Computed values

Crystal, Space group, Case, experiment, Functional, Remark, Result
Ta2Zr5, I4/mmm, -, -, HISS, -, lowest optical phonon at the zone centre (negative if imaginary) 59.12 cm⁻¹
ordered Ga₀.₄Al₀.₆N, I4/mmm, shear strain of +1.2% between the [110] and [001] directions, "Ga0.4Al0.6N (alloy, wurtzite, P63mc): band gap = 4.72 eV (film, 295 K, optical transmission)", DFT (PBEsol), -, calculated smallest direct gap 2.739 eV
In₂BaSb, P4mm, -, -, PET-OMat-S (machine-learned potential), -, volume 34.7 Å³/atom
VPdGa, P-62m, -, -, DFT (PBEsol), -, formation energy -0.30 eV/atom
cubic boron arsenide, F4̄3m, biaxially strained by -1% in the (110) plane, "unstrained BAs (zinc blende, F-43m): highest zone-centre phonon = 697.7 cm⁻¹ (single crystal, Raman spectroscopy)", hybrid DFT (HSE06), without LO-TO splitting, highest zone-center phonon 738 cm-1
RbNaZn2P2, P-3m1, -, -, DFT (r2SCAN), -, formation energy -0.55 eV/atom
ordered Ba₁.₅Sr₀.₅HfS₄, C2, -, -, DFT (PBEsol), -, volume 29.0 Å³/atom
LiSrCuF6, P312, +1.5% uniaxial strain along [1-100], -, DFT (PBEsol), -, lowest optical phonon at the zone centre (negative if imaginary) 83.21 cm⁻¹
W₂SO₅, P4mm, biaxially strained by +0.5% in the (110) plane, -, MACE-MPA-0 (machine-learned potential), doubtful: it relaxed to a cell whose proportions differ from the given one's by over 8%, lowest optical phonon at the zone centre (negative if imaginary) -57.72 cm⁻¹
Ga₃In₂NAs₄, R3m, -, -, revTPSS, -, calculated band gap 0.00 eV
ordered Mg₀.₆₂₅Hg₀.₃₇₅S, P3m1, -, -, AM05, -, electron effective mass 0.16 m_e
Zn2SnO4, I-42d, -, "Zn2SnO4 (spinel, Fd-3m): density = 6.393 g/cm³ (X-ray density)", hybrid DFT (HSE06), -, density 5.592 g/cm³; mean distance to the nearest neighbour 1.958 Å; lattice constant a 7.329 Å; lattice constant c 6.932 Å; mean distance from Sn to its 4 nearest neighbours 1.954 Å
HfTa2, P-6m2, on the lattice of HfZr2, -, DFT (PBEsol), -, "resistivity times mean free path, ρλ (in the basal plane) 7.505 10⁻¹⁶ Ω m²; resistivity times mean free path, ρλ (along c) 19.16 10⁻¹⁶ Ω m²"
ordered In₀.₅Ga₀.₅As₀.₂₅P₀.₅Sb₀.₂₅, P2, biaxially strained by -1% in the (100) plane, -, DFT (PBEsol), -, lowest optical phonon at the zone centre (negative if imaginary) 50.48 cm⁻¹
hcp strontium, P6₃/mmc, -, "Sr (fcc, Fm-3m): bulk modulus = 11.61 GPa (298 K, annealed)", DFT (PBEsol), -, bulk modulus 12 GPa
PbSrS₂, P4/mmm, -, -, DFT (LDA), -, electron effective mass 0.14 m_e
NbNi6Cd, P4/mmm, -, -, N12, -, volume 12.2 Å³/atom
Mo₄NbTi, P3̄m1, -, -, DFT (PBEsol), -, bulk modulus 234 GPa
GaIrTiMg, F4̄3m, -, -, DFT (r2SCAN), -, density 9.304 g/cm³; mean distance to the nearest neighbour 2.685 Å; lattice constant a 6.202 Å; mean distance from the Ga site to its 8 nearest neighbours 2.685 Å
In₂Al₂AsBi₃, P4̄m2, -, -, TPSS, -, volume 33.1 Å³/atom
PtSBr2, P21/m, -, -, HLE17, -, calculated band gap 1.57 eV
Al₂ZrSr₂BaO₉, P3̄m1, -, -, hybrid DFT (HSE06), -, volume 12.2 Å³/atom
IrMoTa₂, Fm3̄m, at the lattice parameters of Ta₂NbIr, -, rVV10, -, density of states within about 0.2 eV of the Fermi level 0.800 states/eV per atom; mean Fermi velocity 3.919 10⁵ m/s
NiRh₂ZnC, P4/mmm, -, -, hybrid DFT (HSE06), -, volume 11.9 Å³/atom